Calculated properties

CoRu3Sc2 in R-3m, no. 166; PET-OMat-S (machine-learned potential) (remark: without LO-TO splitting); ω_max(Γ) 301 cm-1
ordered PbSnS0.5Te1.5 in Pmmm, no. 47; PET-OMAD-S (machine-learned potential) (remark: without LO-TO splitting); ω_max(Γ) 131 cm-1
CsH4RbZn in Cmcm, no. 63; PET-OMat-S (machine-learned potential) (remark: without LO-TO splitting); ω_max(Γ) 1179 cm-1
GeNbZn2 in P4/mmm, no. 123; DFT (PBEsol) (remark: without LO-TO splitting); ω_max(Γ) 239 cm-1
Ga2O3 in Pbca, no. 61; DFT (PBEsol) (remark: without LO-TO splitting); ω_max(Γ) 690 cm-1 [lab value: Ga2O3 (beta (monoclinic), C2/m): highest zone-centre phonon 766.2 cm⁻¹ (single crystal, Raman spectroscopy)]
As3GaSnZn in Imm2, no. 44; DFT (PBEsol) (remark: without LO-TO splitting); ω_max(Γ) 254 cm-1
Li3Pd8Pt in R-3m, no. 166; DFT (PBEsol) (remark: without LO-TO splitting); ω_max(Γ) 316 cm-1
Au3Cd4 in I4/mmm; PET-OMat-S (machine-learned potential) (remark: without LO-TO splitting); ω_max(Γ) 143 cm-1
SnF4 in C2/c, at 1 GPa; PET-OMat-S+D3(BJ) (machine-learned potential) (remark: without LO-TO splitting); ω_max(Γ) 508 cm-1
InNbF5 in Imma; PET-MAD-S 1.6 (machine-learned potential) (remark: without LO-TO splitting); ω_max(Γ) 586 cm-1
Co6NiPd5 in Immm, no. 71; PET-OMat-S (machine-learned potential) (remark: doubtful: it relaxed to a cell whose proportions differ from the given one's by over 8%; without LO-TO splitting); ω_max(Γ) 234 cm-1
Cs5AuO2Se in P4/mmm; DFT-LDA (remark: without LO-TO splitting); ω_max(Γ) 606 cm-1
HgPb4S5 in I4/mmm, no. 139; PET-MAD-S 1.6 (machine-learned potential) (remark: without LO-TO splitting); ω_max(Γ) 290 cm-1
CrPt6Y in P4/mmm, no. 123; PET-OMat-S (machine-learned potential) (remark: without LO-TO splitting); ω_max(Γ) 216 cm-1
Br6CaCr in R-3, no. 148; DFT (PBEsol) (remark: without LO-TO splitting); ω_max(Γ) 244 cm-1
TiTlBr6 in R-3; DFT (PBEsol) (remark: without LO-TO splitting); ω_max(Γ) 219 cm-1
C18H12N2O2 in C2, no. 5; rVV10 (remark: doubtful: the cell isn't fully relaxed; without LO-TO splitting); ω_max(Γ) 3154 cm-1
Ba3Ga3O14SbSi2 in P321, no. 150; MACE-MPA-0+D3(BJ) (machine-learned potential) (remark: without LO-TO splitting); ω_max(Γ) 943 cm-1
ordered LiCl0.5I0.25Br0.25 in I-4, no. 82; PET-OMAD-S+D3(BJ) (machine-learned potential) (remark: without LO-TO splitting); ω_max(Γ) 412 cm-1
Ba2IrRhSb2F2 in P-4m2; PET-MAD-S 1.6 (machine-learned potential) (remark: without LO-TO splitting); ω_max(Γ) 253 cm-1
Cl6Hf2K in P-31m, no. 162; DFT-LDA (remark: without LO-TO splitting); ω_max(Γ) 306 cm-1
PbSe6Sr5 in P-31m, no. 162; PET-MAD-S 1.6 (machine-learned potential) (remark: without LO-TO splitting); ω_max(Γ) 179 cm-1
Ge3Pt2 in P-3m1, no. 164; SevenNet-0 (machine-learned potential) (remark: without LO-TO splitting); ω_max(Γ) 160 cm-1
Ag3Cd2BiO6 in C2/m; MACE-MPA-0 (machine-learned potential) (remark: without LO-TO splitting); ω_max(Γ) 521 cm-1
C4H6N2Se3 in P21/c, no. 14; rVV10 (remark: without LO-TO splitting); ω_max(Γ) 3096 cm-1
Al3IrScSn2Y2 in Amm2, no. 38; DFT (PBEsol) (remark: without LO-TO splitting); ω_max(Γ) 360 cm-1
Ca4Hf3TiO11 in Pm; MACE-MPA-0 (machine-learned potential) (remark: without LO-TO splitting); ω_max(Γ) 746 cm-1
CoNi3 in I4/mmm, no. 139; DFT (PBEsol) (remark: without LO-TO splitting); ω_max(Γ) 288 cm-1
GePTe2Zr2 in P-4m2, no. 115; rev-vdW-DF2 (remark: without LO-TO splitting); ω_max(Γ) 306 cm-1
CaP2S4 in I4/m, no. 87; DFT (PBEsol) (remark: without LO-TO splitting); ω_max(Γ) 291 cm-1
Mo8Ni2Ta in C2/m, no. 12; EAM (force field) (remark: without LO-TO splitting); ω_max(Γ) 258 cm-1
Nb5Ni2 in I4/mmm, no. 139; MACE-MPA-0 (machine-learned potential) (remark: without LO-TO splitting); ω_max(Γ) 220 cm-1